Calculations on FePtAuCu (space group I-4m2, No. 119) with MS1 yield a cell volume per atom of 13.9 Å3/atom.
Calculations on Nb6InSn (space group P-4m2, No. 115) (m/n superlattice, m = 2, n = 2) with DFT (PBEsol) yield a cell volume per atom of 18.1 Å3/atom.
With PBEsol+D3, we obtain for KNaPo (space group P4/nmm, No. 129) a cell volume per atom of 35.5 Å3/atom.
Calculations on UBiTe (space group P4/nmm, No. 129) with r2SCAN meta-GGA yield a cell volume per atom of 31.1 Å3/atom.
Calculations on rock-salt InSe (space group Fm-3m) with HSE12s yield a cell volume per atom of 25.0 Å3/atom.
With DFT (PBEsol), we obtain for CuNiO2 (space group P-4m2, No. 115) (m/n superlattice, m = 2, n = 2) a cell volume per atom of 10.1 Å3/atom.
With HSE06 hybrid DFT, we obtain for LiNbO3-type lithium tantalate a cell volume per atom of 10.5 Å3/atom. Experimentally, it has a volume of 10.57 Å³/atom (293 K, diffraction).
With PET-MAD-S 1.6+D3(BJ) (machine-learned potential), we obtain for BaAt2 (space group P-3m1, No. 164) a cell volume per atom of 56.3 Å3/atom.
With PET-MAD-S 1.6 (machine-learned potential), we obtain for BaIrS2 (space group Cmcm) a cell volume per atom of 24.6 Å3/atom.
Calculations on Ca2Mg4Se3S3 (space group P2/m, No. 10) (m/n superlattice, m = 1, n = 1) with SCAN yield a cell volume per atom of 20.7 Å3/atom.
Calculations on Zr6FeSe2 (space group P-62m, No. 189) with r2SCAN meta-GGA yield a cell volume per atom of 19.3 Å3/atom.
With PET-OMat-S (machine-learned potential), we obtain for Cu3Sn (space group P63/mmc, No. 194) a cell volume per atom of 14.5 Å3/atom. Experimentally, Cu3Sn (Cmcm) has a volume of 14.28 Å³/atom (293 K, diffraction).
With HSE06 hybrid DFT, we obtain for ZrTiPt2Si4 (space group C2/m) (2 + 2 superlattice) a cell volume per atom of 15.8 Å3/atom.
With vdW-DF2, we obtain for HfTiCo2B6 (space group C2/m) (2 + 2 superlattice) a cell volume per atom of 9.1 Å3/atom.
Calculations on Cu5Au5Sn2 (space group P2, No. 3) (m/n superlattice, m = 1, n = 1) with r2SCAN meta-GGA yield a cell volume per atom of 15.8 Å3/atom.
With SevenNet-0 (machine-learned potential), we obtain for Ti2ZnN (space group Cmcm) a cell volume per atom of 12.8 Å3/atom.